First-principles data

| formula | symmetry | system | theory | remark | result | measured |
|---|---|---|---|---|---|---|
| GeBi2Te4 | R-3m | at 3 GPa | rev-vdW-DF2 | doubtful | electron effective mass 0.12 m0 | - |
| silicon carbide | Pmma | at 2 GPa | r²SCAN+D4 | - | volume 10.4 A^3/atom | SiC (R3m) at ambient pressure: volume 10.33 Å³/atom (diffraction) |
| Mn2Ni2N | Cmmm | at 6 GPa | PBE | - | volume 10.4 A^3/atom | - |
| Co3PdB2 | Fmm2 | - | r2SCAN | - | density of electronic states g(E) within roughly 0.2 eV on either side of the Fermi level 0.652 states/eV per atom; near-E_F spin polarization -64.89 %; maximum site-projected spin moment 1.487 Bohr magnetons | - |
| cubic cadmium telluride | - | -1.6% uniaxial strain along [001] | Stillinger-Weber (force field) | - | volume 34.2 A^3/atom | unstrained CdTe (F-43m): volume 34.01 Å³/atom (diffraction) |
| ReMo3S8 | Imm2 | - | PBE+D3(BJ) | - | volume 17.2 A^3/atom | - |
| MoHg7 | Fm-3m | - | PBEsol | doubtful | density of electronic states g(E) within roughly 0.2 eV on either side of the Fermi level 0.281 states/eV per atom | - |
| HfTiV2O8 | Cmm2 | - | PBE | - | volume 10.9 A^3/atom | - |
| fluorite calcium fluoride | - | at 2.5 GPa | PBEsol | - | directionally averaged hole effective mass (harmonic mean) 1.865 m0 | - |
| NaCl-type lithium hydride | - | +1.6% uniaxial strain along [111], other dimensions held | PET-OMAD-S (machine-learned potential) | - | strain energy per atom 0.630 meV/atom; σ (uniaxial, tension positive) 1.724 GPa | - |
| Co3Pt2Ni3 | P4mm | - | rSCAN | - | net magnetic moment μ 1.10 μB/atom | - |
| ScYAlN3 | P3m1 | - | PBE | - | electron effective mass 0.31 m0 | - |
| tetragonal BTO | - | - | PBE | - | volume 13.5 A^3/atom | volume 12.86 Å³/atom (diffraction) |
| HfVTiN3 | P-3m1 | P-3m1 order with 33% unlike pairs | r2SCAN | doubtful: it includes the strain energy of another functional's geometry | ΔE relative to the P3m1 configuration 0.432 meV/atom | - |
| manganese phosphorus trisulfide | C2/m | +1.5% uniaxial strain along [010], other dimensions held | LDA | doubtful | directionally averaged hole effective mass (harmonic mean) 1.522 m0 | - |
| CoPtB | Ima2 | - | PBEsol | - | volume 10.4 A^3/atom | - |
| LiCuInS3 | Imm2 | at 6 GPa | PBE | - | first-shell Cu bond distance (max.) 2.305 Å; ΔV/V -8.969 % | - |
| K3Cl2Br | I4/mmm | +1% uniaxial strain along [110] | PET-OMAD-S (machine-learned potential) | - | volume 32.3 A^3/atom | - |
| C14 TiCr2 | P63/mmc | - | PBEsol | - | mass density 6.471 g cm⁻³; average distance from each atom to its closest neighbor 2.503 Å; lattice parameter a 4.826 Å; lattice parameter c 7.729 Å; average nearest-neighbor distance at the 6-coordinate Cr site 2.405 Å | a = 4.932, c = 7.961 Å (MgZn2 type (C14), high-temperature form) |
| MgZn2In2O6 | R3m | +1.6% biaxial strain in the (0001) plane | PBEsol | - | calculated direct gap E_g,dir 0.872 eV | - |
| GeHf2N4 | P2_1/m | - | LDA | - | average nearest-neighbor distance at the 4-coordinate Hf site 2.041 Å | - |
| Ga3PAs2 | P3m1 | +0.75% biaxial strain in the (0001) plane | GFN1-xTB (tight binding) | - | volume 23.7 A^3/atom | - |
| Fe2GeO5 | Cmc21 | - | PBE+U | - | maximum site-projected spin moment 4.240 Bohr magnetons | - |
| RbCrTa2O7 | Pmc2_1 | - | PBE+U | - | net magnetic moment μ 0.27 μB/atom | - |